Calculated properties

| Crystal | Space group | Case | Method | Volume [Å³ per atom] | observed |
|---|---|---|---|---|---|
| BiSeCl | P63mc | - | r2SCAN+D4 | 30 | - |
| IrB | I41md | - | rev-vdW-DF2 | 11 | - |
| Sr2BiSbO6 | R-3 | at a pressure of 2 GPa | SevenNet-0 (machine-learned potential) | 15 | - |
| MgTlBi | F-43m | - | WC | 30 | - |
| ordered In0.6Al0.4P0.4Sb0.6 | R3m | biaxial ε_∥ = +3%, (0001) plane | r2SCAN | 30 | - |
| ZrTiSi | I4/mmm | -1.2% biaxial strain in the (001) plane | LDA | 16 | - |
| tellurium | Fmmm | - | vdW-DF | 36 | Te (P3121): volume 34.00 Å³/atom (diffraction) |
| CuPdZnGa | F-43m | - | MACE-MPA-0 (machine-learned potential) | 14 | - |
| Ca4ZnAg | I422 | - | PET-OMat-S (machine-learned potential) | 31 | - |
| BaSrYAsO6 | F-43m | - | PBEsol | 13 | - |
| VNi5 | Cmmm | - | MACE-MPA-0 (machine-learned potential) | 11 | - |
| bismuth oxyselenide | I4/mmm | at a pressure of 5 GPa | r2SCAN | 18 | Bi2O2Se (I4/mmm) at ambient pressure: volume 18.49 Å³/atom (diffraction) |
| La2LuAlS6 | R3 | - | r2SCAN+SOC | 23 | - |
| RuPd2PtGe2 | P-4m2 | - | r2SCAN+rVV10 | 16 | - |
| CsSiS3 | P-1 | uniaxially strained by +0.75% along [100] | optB88-vdW | 28 | - |
| RhNi2AgAl4 | P4/mmm | - | HISS+SOC | 13 | - |
| TiVNi | I4mm | - | LDA | 13 | - |
| W3N2 | R-3m | - | MS-PBEl | 11 | - |
| Be3ZnSe4 | P-43m | at 2.5 GPa | GFN1-xTB (tight binding) | 18 | - |
| Pt4Pd6LiZn | I4/mmm | - | BEEF-vdW | 15 | - |
| Sc4Al3N7 | R3m | - | HISS | 10 | - |
| RhTeS2 | C2/m | - | HISS | 21 | - |
| CaMnF6 | R-3 | +0.5% biaxial strain in the (0001) plane | PBEsol | 15 | - |
| ordered Ge0.25Si0.75 | I-42d | uniaxially strained by -3% along [100] | GFN1-xTB (tight binding) | 22 | - |
| magnesium dioxide | Cmcm | - | BLYP | 11 | - |
| NiAuSn | I4/mmm | - | HSE06 | 17 | - |
| indium antimonate | C2/m | - | PBEsol | 14 | - |
| AgAu2AsS4 | I-42m | - | r2SCAN | 22 | - |
| MgAg2SiS4 | I-4 | - | PBEsol | 21 | - |
| SrMgZn2F8 | Cmmm | biaxial ε_∥ = +2.4%, (001) plane | r2SCAN+D4 | 13 | - |
| PdPtSi2 | Pmc21 | - | PBEsol | 15 | - |
| NbTiGe | I4/mmm | - | PBEsol | 16 | - |